indium gallium aluminum nitride In2GaAlN4 (space group P3m1, trigonal)
functional: PBE0
computed largest eigenvalue gap in the neighborhood of the Fermi level: 2.329 eV
computed gap between the highest occupied and lowest unoccupied levels: 2.329 eV

BaZnAsF (space group P4/nmm), Te substituting for As, 25% Te
functional: mBJ
computed largest eigenvalue gap in the neighborhood of the Fermi level: 0.979 eV
computed gap between the highest occupied and lowest unoccupied levels: 0.000 eV

Cu3NbSe4 (space group P-42m), Sb substituting for Nb, under -3% of biaxial strain in the (001) plane (on the ordered crystal's own axes), 1 in 4
functional: DFT (PBEsol)
computed largest eigenvalue gap in the neighborhood of the Fermi level: 1.015 eV
computed gap between the highest occupied and lowest unoccupied levels: 0.063 eV
measured: undoped Cu3NbSe4 (P-43m): band gap 2.13 eV (optical)

scandium gallium aluminum nitride ScGaAl2N4 (space group Pm, monoclinic), neutral N vacancy (VN) (next to 1 Al, 2 Ga and 1 Sc), simulation box of 32 atoms
functional: DFT-LDA
remark: doubtful: the moment doesn't fit the electron count, so bands are partly filled on this k-mesh
computed largest eigenvalue gap in the neighborhood of the Fermi level: 1.468 eV
computed gap between the highest occupied and lowest unoccupied levels: 0.000 eV

O4SiSn (space group P-421m, tetragonal), Bi incorporated on the Sn sublattice (BiSn), 1 of 4 replaced
functional: mBJ
computed largest eigenvalue gap in the neighborhood of the Fermi level: 1.697 eV
computed gap between the highest occupied and lowest unoccupied levels: 0.000 eV

indium aluminum nitride InAlN2 (space group R3m, rhombohedral)
functional: LAK
computed largest eigenvalue gap in the neighborhood of the Fermi level: 1.560 eV
computed gap between the highest occupied and lowest unoccupied levels: 1.560 eV
measured: Al0.5In0.5N (alloy, wurtzite, P63mc): optical gap 2.56 eV (film, sputtered on sapphire, degenerate n-type 10^20-10^21 cm-3, Burstein-Moss shifted)

LiPSe2 (space group Cc, monoclinic), I incorporated on the Se sublattice (ISe) (2-fold site), +2.4% biaxial strain in the (100) plane (indexed on the ordered cell), 1 in 16
functional: DFT-LDA
computed largest eigenvalue gap in the neighborhood of the Fermi level: 0.349 eV
computed gap between the highest occupied and lowest unoccupied levels: 0.000 eV

molybdenum chromium sulfide MoCrS4 (space group P-6m2, hexagonal)
functional: HSEsol
computed largest eigenvalue gap in the neighborhood of the Fermi level: 0.543 eV
computed gap between the highest occupied and lowest unoccupied levels: 0.543 eV

BiBrCdS2 (space group C2/m, monoclinic)
functional: DFT-LDA
computed largest eigenvalue gap in the neighborhood of the Fermi level: 1.562 eV
computed gap between the highest occupied and lowest unoccupied levels: 1.562 eV

GaAl3PAs3 (space group R3m)
functional: DFT (PBE)
computed largest eigenvalue gap in the neighborhood of the Fermi level: 1.138 eV
computed gap between the highest occupied and lowest unoccupied levels: 1.138 eV

SnGe2Te3 (space group Cm), In substituting for Sn, 1 in 4
functional: vdW-DF2
computed largest eigenvalue gap in the neighborhood of the Fermi level: 0.377 eV
computed gap between the highest occupied and lowest unoccupied levels: 0.000 eV

potassium zinc arsenide K4ZnAs2 (space group R-3m, rhombohedral)
functional: PBE0
computed largest eigenvalue gap in the neighborhood of the Fermi level: 2.225 eV
computed gap between the highest occupied and lowest unoccupied levels: 2.225 eV